Calculated properties

BEEF-vdW predicts that CaCu [Cmcm] (remark: without LO-TO splitting) has a maximum zone-center phonon frequency (no LO-TO splitting) of 182 cm⁻¹. PBEsol gives Mg2GeO4 [I-42d] a B$_{0}$ of 68 GPa. In experiments on Mg2GeO4 (Pnma), the bulk modulus is 120 GPa (Brillouin spectroscopy). EV93 gives LaSc2AlN4 [R3m] (on the lattice of YSc2AlN4) a DOS within ~0.2 eV of E$_{F}$ of 0.033 states/eV per atom. r2SCAN predicts that Hf$_{2}$SnSb$_{3}$ [P-4m2] (+0.75% (100) biaxial strain) (remark: without LO-TO splitting) has a maximum zone-center phonon frequency (no LO-TO splitting) of 196 cm⁻¹. mBEEF predicts that Os$_{2}$B$_{3}$ [P6$_{3}$/mmc] has a DOS within ~0.2 eV of E$_{F}$ of 0.182 states/eV per atom. PET-OMat-S (machine-learned potential) predicts that Ca$_{2}$FeO$_{2}$F$_{2}$ [I4/mmm] has a C$_{44}$ of 27.88 GPa, a Poisson's ratio (Hill) of 0.273, a longitudinal sound speed in the polycrystalline material of 6.420 km s⁻¹, a polycrystalline shear wave velocity of 3.589 km s⁻¹ and a Θ$_{D}$ (elastic) of 501.0 K. PBEsol gives GaAl4As5 [I-4] an ε$_{s}$ of 12.2. HSEsol gives ordered Mg$_{0.25}$Cd$_{0.25}$Hg$_{0.5}$S [Pm] a m$_{h}$* (harmonic average over directions) of 0.410 mₑ and an excess enthalpy over a mechanical mixture of Pmc21 MgHgS$_{2}$ and Pmc21 CdHgS$_{2}$ of 1.900 meV atom⁻¹. PBEsol+SOC gives Nb$_{2}$In [I4/mmm] a calculated E$_{gap}$ of 0.00 eV. EAM (force field) predicts that AuCu4 [I4/m] has a C$_{44}$ of 41.50 GPa, a Poisson's ratio (Hill) of 0.413, a longitudinal sound speed in the polycrystalline material of 3.329 km s⁻¹, a polycrystalline shear wave velocity of 1.282 km s⁻¹ and a Θ$_{D}$ (elastic) of 184.4 K. rSCAN gives SrAl$_{2}$C$_{2}$ [P-3m1] (+0.8% (0001) biaxial strain) a cell volume per atom of 14.3 A^3/atom. PBEsol predicts that Sc$_{3}$CoIrSn [I4/mmm] has a B$_{0}$ of 103 GPa. PBEsol predicts that CaYPt$_{4}$Zn$_{2}$ [P-6m2] has a lowest Γ-point phonon frequency excluding acoustic modes (imaginary reported as negative) of 53.31 cm⁻¹, a phonon contribution to the basal-plane electrical resistivity at 300 K of 17.00 μΩ cm, a c-axis resistivity due to electron-phonon scattering at 300 K of 45.57 μΩ cm, a λ$_{e}$-ph of 0.383 and an electron mean free path at 300 K of 7.417 nm. SOGGA11 predicts that B3N2P [Imm2] (+3.6% biaxial strain in the (100) plane, other dimensions held) has an E$_{strain}$ of 43.48 meV atom⁻¹ and an average of the two in-plane principal stresses (tension taken as positive) of 24.16 GPa. r2SCAN+D3(BJ)-ATM gives YAlPAs [R3m] a lowest Γ-point phonon frequency excluding acoustic modes (imaginary reported as negative) of -26.64 cm⁻¹, an average high-frequency dielectric constant of 7.922 and a n$_{avg}$ (long-wavelength limit, mean over directions) of 2.815. PBEsol gives Ca$_{2}$Si [Fm-3m] a cell volume per atom of 29.7 A^3/atom. optB88-vdW gives ZrPSe [Immm] a DOS within ~0.2 eV of E$_{F}$ of 0.192 states/eV per atom. PET-OMat-S (machine-learned potential) gives ordered LiIn$_{0.5}$Ga$_{0.5}$Te$_{2}$ [I-4] an E$_{form}$ of -0.64 eV per atom. mTASK predicts that MgTe [F-43m] has a calculated lowest direct bandgap of 5.323 eV. As measured, it has a band gap of 3.4 eV (zincblende, direct, low temperature). PET-OMat-S (machine-learned potential) predicts that Sc4HfTiIr6 [C2/m] (+0.5% biaxial strain in the (100) plane) has a lowest Γ-point phonon frequency excluding acoustic modes (imaginary reported as negative) of 63.05 cm⁻¹. PBEsol predicts that Cs$_{2}$RbAsF$_{6}$ [Fm-3m] has a lowest Γ-point phonon frequency excluding acoustic modes (imaginary reported as negative) of -55.09 cm⁻¹. SOGGA predicts that CsLiCdTeSe [C222$_{1}$] has an average high-frequency dielectric constant of 5.796 and a n$_{avg}$ (long-wavelength limit, mean over directions) of 2.408. PBEsol predicts that SrFe2SiP [I4mm] has a DOS within ~0.2 eV of E$_{F}$ of 0.704 states/eV per atom, a Voigt–Reuss–Hill shear modulus of 72.48 GPa, a modulus of elasticity (Hill average) of 170.2 GPa, a C$_{11}$ of 233.2 GPa, a C$_{12}$ of 65.79 GPa and a C$_{13}$ of 49.60 GPa. r2SCAN gives LiMgTlO$_{3}$ [Imm2] an E$_{form}$ of -1.84 eV per atom. GW (G0W0 from PBE) predicts that CsRbHCl [R3m] (+1.6% (0001) biaxial strain) has a calculated lowest direct bandgap of 5.726 eV. SevenNet-0 (machine-learned potential) predicts that V$_{6}$Pd$_{2}$CuAu [Amm2] (-1% uniaxial strain parallel to [001]) has a lowest Γ-point phonon frequency excluding acoustic modes (imaginary reported as negative) of 48.03 cm⁻¹. RPA@r2SCAN gives InAl2As3 [P3m1] an E$_{form}$ of -0.53 eV per atom. r2SCAN gives MoAs2 [C2/m] (at 10 GPa) an a of 8.922 angstrom, a b of 3.244 angstrom, a c lattice constant of 7.614 angstrom, a mass per unit volume of 8.497 g/cc, a mean nearest-neighbour distance of 2.496 angstrom and a shortest center-to-vertex distance in the Mo coordination polyhedron of 2.534 angstrom. In experiments on MoAs2 (C2/m), a = 9.07, b = 3.3, c = 7.73 Å (powder, X-ray diffraction, on the paper's own axes). TM gives Cs2PuBr6 [P-3m1] a maximum atom-resolved spin moment of 4.395 μB. r2SCAN+D3(BJ)-ATM gives Ta5TiC3 [P3m1] a DOS within ~0.2 eV of E$_{F}$ of 0.414 states/eV per atom. LDA predicts that NaZnAs [P-6m2] has a DOS within ~0.2 eV of E$_{F}$ of 0.029 states/eV per atom. PBEsol gives Mg$_{2}$Y$_{3}$Hf [P4/mmm] a lowest Γ-point phonon frequency excluding acoustic modes (imaginary reported as negative) of 62.33 cm⁻¹.